Calculated properties

Nb₆Fe₈Zn₁₅ [Fm3̄m] / PBE / lattice constant a: 11.94 Å
FeO [Fm3̄m], (111) plane strained biaxially by +0.8% / MACE-MPA-0 (machine-learned potential) / ΔE vs. the undeformed cell: 1.149 meV per atom / mean in-plane stress σ∥ (positive = tensile): 2.096 GPa
Pt₃Zn₃Sn₂ [Pm] / SevenNet-0 (machine-learned potential) / lowest q = 0 optical phonon frequency ν_opt (minus sign if imaginary): 44.43 1/cm
HfN [P63/mmc], -1% biaxial strain in the (0001) plane / r2SCAN / DOS at the Fermi level: 0.273 states/eV per atom
WTi₃Te₈ [Imm2] / rev-vdW-DF2 / mean atomic volume: 26.7 Å³/atom
α-BiFeO₃, pressurized to 8 GPa / PBEsol+U / computed minimum direct energy gap: 2.365 eV
TiSSe [P-3m1], at 2 GPa / optB88-vdW / mean atomic volume: 19.9 Å³/atom
zinc-blende GaAs [F-43m], -3% biaxial strain in the (001) plane / LDA / computed VBM–CBM gap: 0.63 eV [experiment: unstrained GaAs (F-43m): band gap 1.42 eV (300 K)]
Zn₄ZrP₂As₂ [P4/mmm] / LDA / E_form: -0.25 eV/atom
CoAg [P-6m2] / PET-OMat-S (machine-learned potential) / mean atomic volume: 14.5 Å³/atom
CuFe5Se6 [P-3m1] / RPBE / magnetic moment per atom: 0.42 μB/atom
Al₃PSb₂ [I4̄m2] / PBE / computed VBM–CBM gap: 0.84 eV
Pb₃HfNb₂O₉ [Cmmm], pressurized to 6 GPa / PBEsol / density of states within about 0.4 eV of the Fermi energy: 0.293 states/eV per atom
CaLu₂CrO₆ [R3̄] / PBEsol / mean atomic volume: 12.4 Å³/atom
B2 AgSc / revPBE / mean atomic volume: 20.9 Å³/atom [experiment: volume 19.86 Å³/atom (diffraction)]
Ga2NAs [P3m1] / r2SCAN / density of states within about 0.2 eV of the Fermi energy: 0.114 states/eV per atom